With r2SCAN meta-GGA, we obtain for ordered Ge0.5Si3.5C (#8) a theoretical band gap of 0.00 eV.

With HSE06 hybrid DFT, we obtain for Pb3Zn2Sn3S8 (lead zinc tin sulfide) (#8) (on the lattice of Pb3Cd2Sn3S8) a theoretical band gap of 1.03 eV.

With HISS, we obtain for Ru2AgCu3 (Amm2) (+3% uniaxial strain along [001], other dimensions held) a theoretical band gap of 0.00 eV.

Calculations on ordered In0.2Ga0.8P0.8Sb0.2 (#44) (+2% biaxial strain in the (001) plane) with HSE06 hybrid DFT yield a theoretical band gap of 0.92 eV.

With PBE0, we obtain for Pb2Ti4O9F2 (#12) (+2% biaxial strain in the (010) plane) a theoretical band gap of 4.51 eV. As measured, unstrained Pb2Ti4O9F2 (C2/m) has a band gap of 3.0 eV (powder, UV-visible diffuse reflectance).

Calculations on Sr2CrTaO6 (strontium chromium tantalum oxide) (#127) with PBEsol+U (remark: not the ground state) yield a theoretical band gap of 0.99 eV.

Calculations on ordered Zr0.75Ti0.25O2 (#65) with r2SCAN+rVV10 yield a theoretical band gap of 3.03 eV.

Calculations on the Fe-Mn-Pd compound Fe2MnPd (#225) (at 15 GPa) with vdW-DF-cx yield a theoretical band gap of 0.00 eV.

With HSE06 hybrid DFT, we obtain for ordered Ag2In0.5Ga0.5BS4 (#5) a theoretical band gap of 2.49 eV.

With WC, we obtain for Ta5Nb3N8 (Amm2) a theoretical band gap of 0.00 eV.

Calculations on CrFe3 (Pm-3n) with r2SCAN meta-GGA (remark: doubtful) yield a theoretical band gap of 0.00 eV.

With GW (G₀W₀@r2SCAN), we obtain for phosphorus(III) fluoride (#40) (at 4 GPa) a theoretical band gap of 9.83 eV.

With evGW@r2SCAN, we obtain for CdZrSi2O7 (#5) (-4.5% uniaxial strain along [100]) a theoretical band gap of 6.88 eV.

With DFT-LDA, we obtain for CO (Pnma) a theoretical band gap of 5.33 eV.

With HSEsol, we obtain for BaPd2As2 (barium palladium arsenide) (#12) (at 3 GPa) a theoretical band gap of 0.00 eV. Measurements on BaPd2As2 (P4/mmm) at ambient pressure find a band gap of 0 eV (a metal, no gap).

Calculations on Mg2Pd5Ag3Au2 (Cm) with HSEsol yield a theoretical band gap of 0.00 eV.

With SCAN+rVV10, we obtain for scheelite scandium orthovanadate a theoretical band gap of 2.72 eV. Measurements on ScVO4 (I41/amd) find an optical gap of 3.49 eV (77 K, lowest band of the luminescence excitation spectrum).

Calculations on Al2NbVO8 (Pmma) with TASK yield a theoretical band gap of 3.76 eV.

With HSE06+D3(BJ), we obtain for orthorhombic benzene (C6H6) (+2.25% biaxial strain in the (010) plane) a theoretical band gap of 5.45 eV. When unstrained C6H6 (Pbca) is measured, the band gap is 8.0 eV (upper end of the quoted range of measured gaps).

Calculations on Mg2BeCd3Te6 (magnesium beryllium cadmium telluride) (#156) (-1.5% biaxial strain in the (0001) plane) with r2SCANh yield a theoretical band gap of 2.10 eV.

Calculations on tungstia (#113) with HSE06@PBE yield a theoretical band gap of 2.81 eV. In the lab, WO3 (phase not stated) shows a band gap of 2.8 eV (indirect, approximate).

With BEEF-vdW, we obtain for the Fe-Ir-Al compound FeIr2Al4 (#139) a theoretical band gap of 0.00 eV.

With evGW@r2SCAN, we obtain for scheelite-type rubidium perrhenate (+3% biaxial strain in the (100) plane) a theoretical band gap of 8.45 eV.

Calculations on C8H10N2O6 (#1) with HSE06+D3(BJ) yield a theoretical band gap of 4.41 eV.